MACE-MPA-0 (machine-learned potential) gives CdHg3Zn4Se8 [P3m1] (+0.8% biaxial strain in the (10-10) plane) a volume of 27.3 Å³ per atom.
SevenNet-0 (machine-learned potential) gives tetragonal Al$_4$Co$_3$ [I4/mmm] ((001)-plane biaxial strain: +1.5%) a volume of 12.9 Å³ per atom.
rVV10 gives rhombohedral C$_4$Cl$_3$CoO$_4$Pb [R3] a volume of 20.0 Å³ per atom.
MACE-MPA-0 (machine-learned potential) gives CuGaTi2O6 [R3] a volume of 10.6 Å³ per atom.
r²SCAN gives C12H8Br2AuN4 [P-1] a volume of 13.3 Å³ per atom.
OFR2 gives tetragonal Au$_2$NpSi$_2$ [I4/mmm] a volume of 18.2 Å³ per atom. In the lab, Au2NpSi2 (I4/mmm) shows a volume of 18.44 Å³/atom (diffraction).
GGA-PBEsol predicts that W2Co3Ni3 [R32] (+2.25% biaxial strain in the (0001) plane) has a volume of 11.8 Å³ per atom.
HISS gives tetragonal AuHfSi$_2$ [P4/nmm] a volume of 16.6 Å³ per atom.
r²SCAN gives rhombohedral Cu$_6$Si [R$\bar{3}$m] a volume of 11.6 Å³ per atom.
SevenNet-0 (machine-learned potential) gives cubic Ag$_3$LaO$_4$ [Pm$\bar{3}$n] a volume of 14.6 Å³ per atom.
r²SCAN+rVV10 predicts that monoclinic Mo$_5$Ta$_2$ [C2/m] has a volume of 16.1 Å³ per atom.
r²SCAN gives rhombohedral F$_4$HLi$_5$ [R$\bar{3}$m] a volume of 7.9 Å³ per atom.
HSE predicts that monoclinic La$_4$O$_7$Pd [C2/m] ([001] axis strained uniaxially by -1%) has a volume of 15.3 Å³ per atom. In the lab, unstrained La4O7Pd (C2/m) shows a volume of 15.51 Å³/atom (diffraction).
GGA-PBEsol gives C40 Si$_2$Ti [P6$_2$22] ((10$\bar{1}$0)-plane biaxial strain: +2%) a volume of 14.3 Å³ per atom. Measurements on unstrained Si2Ti (Fddd) find a volume of 14.14 Å³/atom (diffraction).
MACE-MPA-0 (machine-learned potential) predicts that cubic Ba$_2$BiDyO$_6$ [Fm$\bar{3}$m] (under 4 GPa) has a volume of 16.0 Å³ per atom. Measurements on Ba2BiDyO6 (Fm-3m) at ambient pressure find a volume of 15.81 Å³/atom (diffraction).
GGA-PBEsol predicts that orthorhombic Ag$_2$CdCs$_2$MgS$_4$ [C222] has a volume of 26.9 Å³ per atom.